First-principles data

RuO$_4$ (space group C2/c), +0.8% strain applied along the [001] axis / r²SCAN+D3(BJ) / longest center-to-vertex distance in the O coordination polyhedron: 1.689 Å / avg. transverse strain ε$_T$: -0.192 %
CdZn3O4 (space group Pm) / MACE-MPA-0 (machine-learned potential) / mean atomic volume: 13.4 Å³ per atom
InAlO3 (space group P63/mmc), at 3 GPa / PBEsol / cell length a: 3.240 Å / lattice parameter c: 11.85 Å / calculated density: 5.853 g cm⁻³ / mean nearest-neighbour distance: 1.930 Å
Pt$_2$Hf$_2$Se$_3$S$_5$, 2D form / PBE / effective mass of electrons: 0.69 m_e
Sn$_2$Mn$_4$P (space group I4/mcm) / PBE / magnetization M: 1.34 μB/atom
MgZnIn4O8 (space group F-43m) / SevenNet-0+D3(BJ) (machine-learned potential) / lowest ω$_{opt}$(Γ) (< 0 if imaginary): 68.97 cm^-1
SnTiSrBaO$_6$ (space group Pmmm), under 2.5 GPa pressure / PBE / cell length a: 4.053 Å / b-axis length: 5.700 Å / lattice parameter c: 5.720 Å / calculated density: 6.127 g cm⁻³ / mean nearest-neighbour distance: 2.160 Å / minimum distance from O to its nearest neighbors: 1.966 Å
TiSi2GeO8 (space group P-1), on the lattice of SnSi2GeO8 / PBE0 / computed minimum direct band gap: 4.077 eV
ordered TiS$_{1.5}$Se$_{0.5}$ (space group P3m1), fixed Mo$_2$S$_3$Se cell / LDA / mean density of states in a window of roughly ±0.2 eV centred on E$_F$: 0.408 states/eV per atom
Cs6OCl4 (space group R-3c), +1% uniaxial strain along [0001] / PBEsol / mean atomic volume: 37.5 Å³ per atom [measured: unstrained Cs6OCl4 (R-3c): volume = 38.18 Å³/atom (diffraction)]
Al$_2$In$_5$P$_2$As$_5$ (space group R3m) / MACE-MPA-0 (machine-learned potential) / lowest ω$_{opt}$(Γ) (< 0 if imaginary): 25.90 cm^-1
Ca4PSbO (space group I4mm) / PBE / mean atomic volume: 24.3 Å³ per atom
ordered WS$_{1.5}$Se$_{0.5}$ (space group Cm), -1% isotropic strain within the (100) plane / PET-OMAD-S+D3(BJ) (machine-learned potential) / mean atomic volume: 16.8 Å³ per atom
In2GaAlSb4 (space group R3m) / PET-MAD-S 1.6 (machine-learned potential) / lowest ω$_{opt}$(Γ) (< 0 if imaginary): 30.68 cm^-1
Si$_5$C$_3$Ge$_2$ (space group Imm2), +2% isotropic strain within the (001) plane / r²SCAN / computed band-gap energy: 0.00 eV
NiMn$_3$ (space group Pm-3m) / PET-OMat-S (machine-learned potential) / polycrystalline longitudinal sound velocity: 5.842 km s⁻¹ / shear sound speed (polycrystalline): 3.320 km s⁻¹ / Debye temperature Θ$_D$ from the average sound velocity: 489.9 K
Bi$_2$O$_2$S (space group I4/mmm) / SevenNet-0 (machine-learned potential) / E$_{form}$: -0.99 eV/atom
Al$_6$P$_4$SbAs (space group Cm) / PET-OMAD-S+D3(BJ) (machine-learned potential) / Debye temperature Θ$_D$ from the average sound velocity: 419.6 K
PdCd (space group Pm-3m) / PBE / E$_{form}$: -0.38 eV/atom
Li2TaNbO6 (space group C2), -0.5% uniaxial strain along [010] / PBE / longest center-to-vertex distance in the Nb coordination polyhedron: 2.063 Å / avg. transverse strain ε$_T$: 0.033 %
Ta$_3$HfC$_4$ (space group Pm-3m), +1% isotropic strain within the (111) plane / SevenNet-0 (machine-learned potential) / mean atomic volume: 11.6 Å³ per atom
YScGaN3 (space group Imm2) / PBE (remark: without LO-TO splitting) / top zone-centre optical mode: 563 cm^-1
Sn$_3$GaHf$_5$ (space group P6$_3$/mcm), -0.5% strain applied along the [1-100] axis / PBEsol / cell length a: 8.509 Å / lattice parameter c: 5.760 Å / calculated density: 12.08 g cm⁻³ / mean nearest-neighbour distance: 2.814 Å / minimum distance from Sn to its nearest neighbors: 2.926 Å / longest center-to-vertex distance in the Sn coordination polyhedron: 3.621 Å [measured: unstrained Sn3GaHf5 (P63/mcm): a = 8.556, c = 5.786 Å (single crystal, single-crystal X-ray diffraction)]
SiO$_2$ (space group Cc), under 2 GPa pressure / PBEsol / effective mass of electrons: 0.53 m_e [measured: SiO2 (amorphous): electron mass = 0.5 m_e (film, tunnelling effective mass, thermally grown thin oxide, Fowler-Nordheim tunnelling)]